GaAlY6C2 [Fm-3m] by r2SCAN => theoretical gap between filled and empty levels 0.000 eV
EuGe2 [P6/mmm], (11-20) surface, 11.0 Å film by PBE => theoretical band gap 0.00 eV
AlGa2As3 (11-20) surface [P3m1], t_film = 4.1 Å by PBE => surface energy 0.48 J/m²
B2 CdSr (110) surface, t_film = 8.4 Å by PBEsol => surface energy 0.61 J/m²
Sn2Na6S7 [C2/c], niobium substitutional on tin (Nb_Sn), sublattice concentration 1/4 by WC => net spin moment of the cell 0.978 μB, largest spin moment on one atom 0.415 μB
dhcp aluminum (0001) surface, t_film = 16.5 Å by LDA => work function 4.43 eV [measured: Al (Fm-3m): work function = 4.28 eV (clean metal electrode)]
AlGa5P6 [Pm], neutral vacancy on the gallium sublattice (V_Ga) (site 4 of 5), 24-atom supercell, elemental reference states by PBEsol => formation energy 4.17 eV
L10 PtCo by PBEsol => density of states within about 0.4 eV of the Fermi level 1.124 states/eV per atom, spin polarisation near the Fermi level -59.88 %, largest spin moment on one atom 1.948 μB [measured: ordered moment = 1.7 μB (for Co, on a powder)]